Simulation summary

At the vdW-DF-cx level, Y-caesium tin iodide shows a lattice parameter along the a axis of 10.361 angstrom, a b of 4.685 angstrom and a lattice parameter c of 17.616 angstrom. Experimentally, CsSnI3 (Pnma) has a = 10.35, b = 4.763, c = 17.684 Å (300 K, diffraction, on the paper's own axes).